| formula | space group | system | method | remark | cell volume per atom [Å³/atom] | experiment |
|---|---|---|---|---|---|---|
| monoclinic FeC2N2S2 | C2/m, #12 | uniaxially strained by -1.5% along [100] | r²SCAN+rVV10 | not the ground state | 16.3 | unstrained FeC2N2S2 (C2/m): volume 16.92 Å³/atom (10 K, diffraction) |
| trigonal magnesium cobalt oxide (Mg2CoO3) | P-3m1, #164 | - | DFT-PBEsol | - | 9.2 | - |
| spinel MgTi2O4 | - | +1% isotropic strain within the (110) plane | GFN1-xTB (tight binding) | - | 9.3 | - |
| In4As2PSb | I-4 | -1% biaxial strain in the (001) plane | r²SCAN+D4 | - | 28.8 | - |
| Ti2Rh2Co3Ni | Fmmm | +1.2% uniaxial strain along [001] | HISS | - | 12.0 | - |
| tetragonal LaTeF | P4/nmm, #129 | - | DFT-r2SCAN | - | 23.6 | - |
| rhombohedral potassium tin antimonide (KSnSb) | R3m, #160 | - | DFT-r2SCAN | - | 37.0 | KSnSb (P63mc): volume 35.89 Å³/atom (diffraction) |
| vacancy-ordered double perovskite Cs2ZrBr6 | - | - | PET-OMat-S+D3(BJ) (machine-learned potential) | - | 35.9 | - |